Crystal & Symmetry & Case & Functional & Remark & Result & observed \\
\hline
SrPd2Ge2 & I4/mmm & - & GGA-PBEsol & - & formation energy per atom -0.74 eV atom⁻¹ & - \\
ordered In$_{0.4}$Ga$_{0.6}$N & No. 160 & - & SevenNet-l3i5 (machine-learned potential) & - & formation energy per atom -0.21 eV atom⁻¹ & - \\
ordered Si$_{0.5}$Ge$_{0.5}$ & No. 194 & - & PET-OMat-S (machine-learned potential) & - & Debye temperature derived from elastic moduli 226.5 K & - \\
ordered GeS$_{0.25}$Se$_{0.75}$ & No. 6 & - & rVV10 & - & lowest zone-center optical phonon frequency (negative if imaginary) 27.53 cm⁻¹ & - \\
BaAl2ZrO6 & P4/mmm & - & HSE & - & calculated electronic band gap 3.05 eV & - \\
Co$_{2}$Hf & No. 227 & - & PET-OMat-S (machine-learned potential) & - & bulk modulus B 169 GPa & bulk modulus = 167 GPa \\
AlBN$_{2}$ & No. 187 & - & rev-vdW-DF2 & - & unit-cell parameter a 2.874 Å; lattice constant c 20.78 Å; density ρ 2.205 g/cc; average nearest-neighbor distance ⟨d$_{NN}$⟩ 1.660 Å & - \\
FeGe2 & Fmmm & +1% biaxial strain in the (110) plane & RPBE & doubtful: the run may have ended in a false, metastable or unconverged electronic or spin state & density of states N(E) averaged over approximately E$_{F}$ ± 0.4 eV 0.436 states/eV per atom; highest spin moment of any atom 1.413 Bohr magnetons & unstrained FeGe2 (I4/mcm): ordered moment = 1.2 μB (for Fe) \\
Al$_{6}$GaAs$_{6}$Sb & No. 160 & - & GGA-PBE & - & formation energy per atom -0.41 eV atom⁻¹ & - \\
PtSe$_{2}$ & - & two-dimensional crystal & GFN1-xTB (tight binding) & without LO-TO splitting & top zone-centre optical mode 218 cm⁻¹ & - \\
ordered In$_{0.5}$Ga$_{0.5}$N & No. 156 & uniaxially strained by +1.5% along [1$\bar{1}$00], zero transverse strain & GFN1-xTB (tight binding) & without LO-TO splitting & top zone-centre optical mode 457 cm⁻¹ & - \\
FeSi-type RuSi & No. 198 & - & GGA-PBEsol & doubtful: the gap is so narrow that the bands may be inverted & electron band mass 0.92 mₑ & - \\
TaBiBa$_{2}$O$_{6}$ & No. 123 & - & HSE & - & calculated electronic band gap 0.00 eV & TaBiBa2O6 (R-3): band gap = 3.2 eV (film, 40 nm, optical absorption) \\
L12 PtFe$_{3}$ & - & +2% [001] uniaxial strain & GGA-PBE & - & magnetic moment 2.02 Bohr magnetons per atom & unstrained Fe0.75Pt0.25 (alloy, Fm-3m): saturation moment per atom = 2.2 μB (magnetization) \\
h-BN & P63/mmc & +2% biaxial strain in the (0001) plane, other dimensions held & non-SCC DFTB+LJ (tight binding) & - & electron band mass 0.61 mₑ & - \\
ZrGeO$_{4}$ & No. 115 & - & GGA-PBE & - & density ρ 5.761 g/cc; average nearest-neighbor distance ⟨d$_{NN}$⟩ 1.957 Å; unit-cell parameter a 3.460 Å; lattice constant c 5.487 Å; Ge-site bond length averaged over the 4 nearest neighbours 1.930 Å & - \\
VWS2Te2 & P-6m2 & lattice parameters set to WMoS2Te2 values & DFT-LDA & - & density of states N(E) averaged over approximately E$_{F}$ ± 0.2 eV 0.508 states/eV per atom; spin polarization ratio near the Fermi energy -18.41 %; highest spin moment of any atom 0.667 Bohr magnetons & - \\
GaScO$_{3}$ & No. 155 & (0001) in-plane biaxial strain of -2.4% & B3LYP+D3(BJ) & - & calculated electronic band gap 6.04 eV & - \\
ZrMoSiGe & Pmmm & - & rev-vdW-DF2 & - & cell volume per atom 16.8 Å³ per atom & - \\
Zn$_{3}$Cu$_{2}$Li$_{3}$ & No. 99 & - & DFT-LDA & doubtful: it includes the strain energy of another functional's geometry & formation energy per atom -0.03 eV atom⁻¹ & - \\
Bi$_{2}$Sb$_{2}$S$_{3}$Te$_{3}$ & No. 8 & (010) in-plane biaxial strain of +2% & DFT-LDA & - & directionally averaged hole effective mass (harmonic mean) 0.240 mₑ & - \\
ordered Sn$_{0.125}$Si$_{0.875}$ & No. 38 & - & GGA-PBEsol & - & Debye temperature derived from elastic moduli 494.1 K & - \\
Sc3TiN4 & Pm-3m & - & SevenNet-0 (machine-learned potential) & - & VRH shear modulus G 100.4 GPa; Hill Young's modulus E$_{H}$ 259.2 GPa; elastic stiffness coefficient c$_{11}$ 360.0 GPa; elastic stiffness coefficient c$_{12}$ 130.7 GPa; elastic stiffness coefficient c$_{44}$ 91.81 GPa & - \\
AlGa$_{4}$YN$_{6}$ & No. 8 & - & SevenNet-l3i5 (machine-learned potential) & - & VRH shear modulus G 69.95 GPa; Hill Young's modulus E$_{H}$ 182.2 GPa; isotropic Poisson ratio (VRH) 0.302; longitudinal sound velocity v$_{l}$ (polycrystalline) 6.820 km s⁻¹; isotropic aggregate V$_{S}$ 3.631 km s⁻¹; Debye temperature derived from elastic moduli 520.6 K & - \\